First-principles data

Calculations on NbAg$_{3}$Zn$_{2}$ (#123) (using the NbPd$_{3}$Zn$_{2}$ cell parameters) with DFT (r2SCAN) yield an avg. NN distance r$_{NN}$ of 2.663 angstrom and a ⟨d⟩ from the Ag site to its 12 NNs of 2.758 angstrom.

With PBEsol+DMFT, we obtain for SnV$_{2}$S$_{5}$Te (#156) ((0001) plane strained biaxially by +1.5%) a largest long-lived d-shell local moment in the paramagnetic state of 0.707 Bohr magnetons, a largest instantaneous d-shell magnetic moment of 1.918 Bohr magnetons and a mass enhancement factor of 1.598.

With DFT (r2SCAN), we obtain for Zr3TiSb2As2 (P-3m1) (P3m1 order with 5% unlike pairs) a cell volume per atom of 21.6 Å³ per atom.

With DFT (r2SCAN), we obtain for Ca2Au2Ga3Al (Cm) an E$_{form}$ of -0.63 eV per atom.

With SOGGA, we obtain for TiMoAs2 (Pmc21) (-2% uniaxial strain along [001]) a cell volume per atom of 15.9 Å³ per atom.

Calculations on lutetium (Lu) (#194) (ε_[11$\bar{2}$0] = +1.5%, uniaxial) with r²SCAN+rVV10 yield an average DOS within approximately ±0.2 eV of the Fermi level of 1.643 states/eV per atom and a mean Fermi speed of 3.050 10⁵ m/s.

With DFT-PBEsol, we obtain for ZrScC$_{4}$ (#191) (using the ZrScB$_{4}$ cell parameters) a calculated band gap of 0.00 eV.

With BEEF-vdW, we obtain for FeCoAl (#107) (using the FeCoGa cell parameters) a magnetic moment of 1.20 Bohr magnetons per atom.

With PBEsol+SOC, we obtain for Co$_{2}$NiGe$_{3}$ (#123) a magnetic moment of 0.21 Bohr magnetons per atom.

With r²SCAN+D3(BJ), we obtain for scandium chloride (ScCl$_{3}$) (#59) (using the YCl$_{3}$ cell parameters) an energy at which optical absorption first reaches 10 per micrometre of 3.972 eV, a reflectance at 589 nm of 11.18 %, a real refractive index (589 nm) of 2.005, an imaginary refractive index (589 nm) of 0.000, a real refractive index (193 nm) of 1.505 and an imaginary refractive index (193 nm) of 1.206.

Calculations on antimony trioxide (Sb$_{2}$O$_{3}$) (#56) (ε_[001] = -1.5%, uniaxial) with DFT-PBEsol yield a unit-cell parameter a of 4.935 angstrom, a b lattice parameter of 12.25 angstrom, a c lattice constant of 5.301 angstrom, a D$_{calc}$ of 6.040 g/cm3, an avg. NN distance r$_{NN}$ of 2.020 angstrom and a shortest bond length from Sb to its first coordination sphere of 2.008 angstrom. Experimentally, Sb2O3 (Pccn) has a = 4.911, b = 12.464, c = 5.412 Å (diffraction, on the paper's own axes). Experimentally, unstrained Sb2O3 (valentinite, Pccn) has a density of 5.76 g/cm³.

With PET-MAD-S 1.6 (machine-learned potential), we obtain for La$_{2}$Rh$_{3}$Hg (#166) a G$_{H}$ of 40.21 GPa, a Hill-averaged Young's modulus of 108.0 GPa, an elastic stiffness constant C$_{11}$ of 176.0 GPa, an elastic stiffness constant C$_{12}$ of 58.32 GPa, an elastic stiffness constant C$_{13}$ of 93.65 GPa and an elastic stiffness constant C$_{33}$ of 198.1 GPa.

With DFT-PBEsol, we obtain for NaPuCO5 (#194) a unit-cell parameter a of 5.016 angstrom, a c lattice constant of 9.301 angstrom, a D$_{calc}$ of 5.884 g/cm3, an avg. NN distance r$_{NN}$ of 1.672 angstrom, a shortest bond length from Na to its first coordination sphere of 2.828 angstrom and a distance from sodium to the furthest atom in its first coordination sphere of 2.943 angstrom.

Calculations on C$_{7}$H$_{10}$O$_{5}$ (#4) (at a pressure of 0.5 GPa) with PET-MAD-S 1.6+D3(BJ) (machine-learned potential) yield a frequency of the lowest Γ-point optical mode (negative values denote imaginary frequencies) of 49.39 cm⁻¹.

With RPA@r²SCAN, we obtain for lead metasilicate (PbSiO$_{3}$) (#221) an E$_{form}$ of -2.02 eV per atom. Experimentally, PbSiO3 (phase not stated) has a formation enthalpy of -1145.7 kJ/mol, or -2.3749 eV/atom (298 K).

Calculations on Zr2S3Se (Cm) with rVV10 yield a cell volume per atom of 19.6 Å³ per atom.

Calculations on Zr$_{2}$Mn$_{3}$In (#166) (at a pressure of 5 GPa) with PBEsol+DMFT yield a largest long-lived d-shell local moment in the paramagnetic state of 1.059 Bohr magnetons, a largest instantaneous d-shell magnetic moment of 2.301 Bohr magnetons and a mass enhancement factor of 2.064.

With vdW-DF-cx, we obtain for silicon tetrafluoride (SiF$_{4}$) (#217) a cell volume per atom of 16.2 Å³ per atom. Experimentally, it has a volume of 15.83 Å³/atom (diffraction).

With r²SCAN+D3(BJ), we obtain for C$_{14}$H$_{14}$N$_{4}$O$_{6}$ (#2) (ε_[100] = +3%, uniaxial) (remark: without LO-TO splitting) a highest optical phonon frequency at Γ of 3457 cm⁻¹.

With DFT-PBEsol, we obtain for chalcopyrite cadmium tin arsenide (#122) (ε_[100] = -1%, uniaxial) a cell volume per atom of 28.0 Å³ per atom.

With hybrid DFT (HSE06), we obtain for Ga$_{4}$AlAs$_{3}$Sb$_{2}$ (#44) ((100) plane strained biaxially by +1.5%) a calculated minimum direct band gap of 0.745 eV, an E$_{strained}$ − E$_{unstrained}$ of 4.878 meV atom⁻¹ and an avg. in-plane stress (+ = tension) of 2.098 GPa.

Calculations on AlB2 (P6/mmm) (+1% uniaxial strain along [11-20]) with DFT (r2SCAN) (remark: doubtful: the k-mesh, or the interpolation on it, may be too coarse) yield a c lattice constant of 3.268 angstrom, a shortest bond length from Al to its first coordination sphere of 2.376 angstrom and an avg. transverse strain ε$_{T}$ of -0.069 %. As measured, unstrained AlB2 (AlB2 type, P6/mmm) has a = 3.006, c = 3.247 Å.

With r²SCAN+rVV10, we obtain for BiGeSbTe4 (Cm, #8) ((100) plane strained biaxially by -2.4%) a cell volume per atom of 31.5 Å³ per atom.

Calculations on Co3PtPd (R3m) (no spin) with DFT (r2SCAN) yield a cell volume per atom of 12.3 Å³ per atom.